Cd<sub>4</sub>S<sub>2</sub>SeTe in P3m1 by PBEsol -> atomic volume 27.6 Å³ per atom
Br<sub>3</sub>Cl<sub>3</sub>Cs<sub>2</sub>GeSn in Pmmm, -1.5% biaxial strain in the (001) plane by PET-OMAD-S+D3(BJ) (machine-learned potential) -> atomic volume 31.0 Å³ per atom
keatite (silica) by PBE+D3(BJ) (remark: doubtful: it includes the strain energy of another functional's geometry) -> E<sub>form</sub> -2.68 eV/atom; vs measured: SiO2 (alpha quartz, P3121): formation enthalpy -910.94 kJ/mol
Ge<sub>2</sub>N<sub>4</sub>Sn in Pm by PBEsol -> E<sub>form</sub> -0.01 eV/atom
ScTaO4 in P-4m2 by HSE03 -> calculated band gap E<sub>g</sub> 3.80 eV
Pt<sub>9</sub>Re in P-6m2, at 12 GPa by PBE -> N(E) within ~0.2 eV of E<sub>F</sub> 1.397 states/eV per atom
tellurium-I by PBEsol+D3 -> atomic volume 30.9 Å³ per atom; vs measured: volume 34.00 Å³/atom (diffraction)
Hg<sub>2</sub>Mg<sub>3</sub>Se<sub>6</sub>Zn in P3m1 by HSE06+D3(BJ) -> calculated band gap E<sub>g</sub> 1.32 eV
GeSi in I-4m2 by LDA -> N(E) within ~0.2 eV of E<sub>F</sub> 0.365 states/eV per atom, ⟨v<sub>F</sub>⟩ 13.13 10⁵ m/s
WNbS4 in P-6m2 by PBE+D3(BJ) -> atomic volume 18.0 Å³ per atom
HfN<sub>3</sub>NbZr in P3m1 by SCAN -> N(E) within ~0.4 eV of E<sub>F</sub> 0.339 states/eV per atom
MoSeTe in P-6m2, +2.25% uniaxial strain along [1-100] by LDA -> E<sub>strain</sub> 4.977 meV/atom, applied uniaxial stress (σ > 0 for tension) 3.294 GPa